r2SCAN+rVV10 shifted to the HSE06 gap gives Tl2Pu2TiS6 [C2/m, monoclinic] a static refractive index n(0) of 2.93, an electronic dielectric constant of 8.57, a n at 589 nm of 3.08, a long-wavelength birefringence of 0.390, a double refraction for 589 nm light of 0.697 and a direct absorption onset at α = 1 μm⁻¹ of 1.49 eV.
r2SCAN gives LaBi2O4Se [P4/mmm] a Vzz(La) of -13.9 ×10²¹ V/m², a La-site field-gradient asymmetry parameter of 0.00, a modulus of the lanthanum nuclear quadrupole coupling e²Qq/h of 69.1 MHz, a frequency of the uppermost La NQR line of 14.8 MHz, a Vzz(Bi) of -18.8 ×10²¹ V/m² and a Bi-site field-gradient asymmetry parameter of 0.00.
r2SCAN predicts that MgPdGa5 [P4/mmm, tetragonal] (remark: metallic, and in good metals electrons carry most of the heat) has a K/μ of 5.08, a longitudinal wave velocity of 3.88 km/s, a transverse acoustic velocity of 1.53 km/s, a vm of 1.74 km/s, a T_Debye of 199 K and a κph,min of 0.57 W/(m·K).
r2SCAN+rVV10 gives ThSnCl6 [P-31c, trigonal] a Cl 3p orbital occupancy per atom of 5.4 and an occupied Cl 3p band centre relative to the VBM of -2.56 eV.
r2SCAN predicts that Zr5Zn4Ga [P4/mmm, tetragonal] has a Zr 4d orbital occupancy per atom of 3.4, a zirconium 4d band centre (filled states only, Fermi level at zero) of -1.97 eV, a Zn 3d orbital occupancy per atom of 9.9, a zinc 3d band centre (filled states only, Fermi level at zero) of -7.51 eV, a Ga 4s orbital occupancy per atom of 1.2 and a gallium 4s band centre (filled states only, Fermi level at zero) of -7.01 eV.
Experimentally, CuAu3 (Pm-3m) has a volume of 15.76 Å³/atom (diffraction). r2SCAN gives L12-ordered CuAu3 an atomic volume of 16 Å^3/atom.
r2SCAN predicts that Mg3Ir2Cu [Cmmm] has an unscreened free-electron (Drude) plasma energy of 5.26 eV, a minimum unscreened plasma energy over polarizations of 4.22 eV, a lowest-energy plasmon of 15.42 eV, a plasmonic quality factor −ε1/ε2 at 633 nm of 0.45, an αs (opaque sample) of 35 % and a daylight transmittance of a 10 nm film of 26 %.
r2SCAN+rVV10 gives Rb2LiNbCl6 [C2/m, monoclinic] a Rb 4p orbital occupancy per atom of 6.0, an occupied Rb 4p band centre relative to the VBM of -11.34 eV, a Nb 4d orbital occupancy per atom of 3.7, a Cl 3p orbital occupancy per atom of 5.6 and an occupied Cl 3p band centre relative to the VBM of -4.23 eV.